Calculated properties

At the DFT-PBEsol level, Zn2Sb2O7 [C2/c] shows a lowest optical phonon at the zone centre (negative if imaginary) of 38.25 cm⁻¹, a mean electronic relative permittivity of 4.080 and a long-wavelength refractive index (mean over directions) of 2.020.
At the r2SCAN+D3(BJ) level, AlGaBAs3 [P3m1] shows a volume of 19.6 Å³ per atom.
According to HSE06+D3(BJ), POFCl2 [P21/c] has a lowest optical phonon at the zone centre (negative if imaginary) of 25.78 cm⁻¹.
At the DFT-HSE06 level, ZrCs2Cl6 [P-3m1] shows a theoretical band gap of 5.00 eV. Measurements on ZrCs2Cl6 (Fm-3m) find an optical gap of 4.77 eV (nanostructure, UV-visible absorption onset).